DFT results

According to DFT (r2SCAN), orthorhombic ordered Sn0.5Si0.5O2 (space group Cmmm, #65) has a cell volume per atom of 9.9 A^3/atom.
At the DFT-PBE level, tetragonal ScAuGe (space group P42/mmc, #131) shows a cell volume per atom of 21.6 A^3/atom. Measurements on ScAuGe (P63mc) find a volume of 18.34 Å³/atom (diffraction).
According to rev-vdW-DF2, monoclinic RuO4 (space group C2/c, #15) ((100) plane strained biaxially by -0.75%) has a cell volume per atom of 15.1 A^3/atom.
At the MACE-MPA-0 (machine-learned potential) level, MoRu (space group P-6m2) shows a cell volume per atom of 14.9 A^3/atom.
At the MACE-MPA-0 (machine-learned potential) level, hexagonal Nb5CN4 (space group P-6m2, #187) (at a pressure of 12 GPa) shows a cell volume per atom of 10.7 A^3/atom.
According to DFT (r2SCAN), rhombohedral InBSb2 (space group R3m, #160) has a cell volume per atom of 26.3 A^3/atom.
According to SevenNet-0 (machine-learned potential), CoAuSi2 (space group Pmn21) (-2.4% uniaxial strain along [100]) (remark: doubtful: it relaxed to a cell whose proportions differ from the given one's by over 8%) has a cell volume per atom of 14.2 A^3/atom.
According to DFT-PBEsol, monoclinic Tl2Y2S3O (space group Pm, #6) ((001) plane strained biaxially by +2%) has a cell volume per atom of 24.2 A^3/atom.
At the DFT-PBE level, Ba3Cd2Sb4 (space group C2/m) shows a cell volume per atom of 36.0 A^3/atom. In the lab, Ba3Cd2Sb4 (C2/m) shows a volume of 34.31 Å³/atom (120 K, diffraction).
According to MACE-MPA-0 (machine-learned potential), tetragonal ScNbO4 (space group P-4m2, #115) has a cell volume per atom of 10.9 A^3/atom.
According to Stillinger-Weber (force field), orthorhombic ordered HgSe0.25Te0.5S0.25 (space group Aem2, #39) ((001) plane strained biaxially by -2.25%) has a cell volume per atom of 29.4 A^3/atom.
At the DFT (r2SCAN) level, TiGeSi (space group P2) (at 8 GPa) shows a cell volume per atom of 14.1 A^3/atom.
According to DFT-PBEsol, hexagonal Be (space group P63/mmc, #194) has a cell volume per atom of 7.9 A^3/atom. When Be (P63/mmc) is measured, the volume is 8.11 Å³/atom (diffraction).
At the r2SCAN+rVV10 level, perovskite SrCrO3 shows a cell volume per atom of 11.1 A^3/atom.
At the DFT (r2SCAN) level, orthorhombic AgLiTa2O6 (space group Cmmm, #65) shows a cell volume per atom of 11.8 A^3/atom.
At the rev-vdW-DF2 level, hexagonal WSbI (space group P-6m2, #187) shows a cell volume per atom of 24.2 A^3/atom.
At the DFT-PBEsol level, rock salt AgBr ((111) plane strained biaxially by -1%) shows a cell volume per atom of 22.7 A^3/atom. As measured, unstrained AgBr (Fm-3m) has a volume of 24.07 Å³/atom (diffraction).
At the PET-OMAD-S (machine-learned potential) level, rhombohedral LiInCl4 (space group R-3m, #166) (at a pressure of 2 GPa) shows a cell volume per atom of 21.2 A^3/atom.
According to DFT-PBE, tetragonal ordered KTa0.5Nb0.5O3 (space group P4/mmm, #123) ((001) plane strained biaxially by +2%) has a cell volume per atom of 13.4 A^3/atom.
According to DFT (r2SCAN), monoclinic ordered Mg0.5Cd0.5ZnSiO4 (space group C2, #5) ((010) plane strained biaxially by -1%) has a cell volume per atom of 12.0 A^3/atom.
According to AM05, BiSb (space group P2/c) (-0.5% biaxial strain in the (001) plane) has a cell volume per atom of 33.2 A^3/atom.
According to DFT (r2SCAN), RbKNb2O6 (space group P4/mmm) (+0.8% uniaxial strain along [001]) has a cell volume per atom of 13.0 A^3/atom.
At the Buckingham (force field) level, cubic TiO2 (space group Fd-3m, #227) ((110) plane strained biaxially by -1.5%) shows a cell volume per atom of 25.3 A^3/atom. Experimentally, unstrained TiO2 (P42/mnm) has a volume of 10.41 Å³/atom (diffraction).
According to DFT-PBE, rhombohedral AgCu3Ni2Sn2 (space group R3m, #160) (at a pressure of 5 GPa) has a cell volume per atom of 14.3 A^3/atom.